| formula | space group | functional | V/N [Å3/atom] | measured |
|---|---|---|---|---|
| CaTiSiO₅ | C2/c, #15 | SCAN | 11.4 | volume 12.44 Å³/atom (diffraction) |